compound; space group; case; theory; remark; result; experiment
chalcopyrite Ga2AsP; I-42d; interstitial As; hybrid DFT (HSE06); further charges may be stable; "transition level above valence band (+1/-1) 1.07 eV; transition level below conduction band (+1/-1) 0.98 eV"; -
La₂GaN₃; C2/c, no. 15; Ga and La on each other's sites, charge: 0; DFT (r2SCAN); ends as another defect, in which an exchanged atom lies far from the site that it was given; energy to exchange two nearby atoms 4.10 eV; -
Ge2Sb2Te5; Cm; (20-1) surface, ending in Te over Sb; r²SCAN+rVV10; -; work function 4.79 eV; Ge2Sb2Te5 (metastable rock salt, Fm-3m): work function 5.1 eV (film, (111) face, laser photoemission)
Ca₂Al₂O₅; Fmmm, no. 69; silicon-on-aluminum substitution, site 8g at 0.32 0 0; r²SCAN with HSE06 band edges; further charges may be stable; "transition level above valence band (+1/-1) 3.80 eV; transition level below conduction band (+1/-1) 1.35 eV"; -
ScRhF6; R-3; interstitial Rh, in the growth that favours it most; r²SCAN with HSE06 band edges; -; formation energy with Fermi level in mid gap 3.34 eV; -
Sr₄As₂O; I4/mmm, no. 139; oxygen interstitial; hybrid DFT (HSE06); further charges may be stable; "transition level above valence band (0/-2) 0.85 eV; transition level below conduction band (0/-2) 0.98 eV"; -
clinopyroxene MgGeO₃; C2/c, no. 15; vacancy on the magnesium sublattice, site 4e at 0 0.73 0.25; r²SCAN with HSE06 band edges; further charges may be stable; "unpaired electrons (charge 0) 2; unpaired electrons (charge -1) 1; unpaired electrons (charge -2) 0.00"; -
Ag₂Ga₂Te₃Se; C2, no. 5; (110) surface, outermost layer Ag, subsurface Te, from the bulk band edges; hybrid DFT (HSE06); -; ionization energy 5.43 eV; -
ScGa₇N₈; Cm, no. 8; self-trapped electron; DFT (r2SCAN); no self-trapped carrier was found; trapping energy 0.00 eV; -
Cu3Ti2Ta2O12; C2/m; (001) surface, ending in 2 O over O, from the bulk band edges; DFT (r2SCAN); -; electron affinity 5.81 eV; -
Tb₀.₅Nb₀.₅B₂; P6/mmm, no. 191; random alloy; DFT (r2SCAN); -; formation energy -0.72 eV per atom; -
CrSi2-type WAl₂; -; (0001) surface, outermost layer WAl₂, subsurface WAl₂; DFT (r2SCAN); -; "outer atoms move out from slab middle (W) -0.24 Å; outer atoms move out from slab middle (Al) 0.17 Å"; -
rhombohedral FeF₃; -; (101̄4) surface, outermost layer F, subsurface FeF; r²SCAN+U; -; surface energy 0.83 J/m²; -
chalcopyrite CuAlS₂; I4̄2d, no. 122; (101) surface, outermost layer Cu, subsurface S and Cu, from the bulk band edges; DFT (r2SCAN); -; electron affinity 3.14 eV; -
GaNbO4; C2/m; Mg on Ga's site, in the growth that favours it most; r²SCAN with HSE06 band edges; -; "formation energy with Fermi level at valence band top (charge +2) 0.81 eV; formation energy with Fermi level at valence band top (charge 0) 2.42 eV; formation energy with Fermi level at valence band top (charge -1) 3.29 eV"; -
Rh; P6₃/mmc, no. 194; (101̄1) surface, outermost layer half a layer of Rh, subsurface Rh and Rh; DFT (r2SCAN); -; outer atoms move out from slab middle (Rh) -0.17 Å; -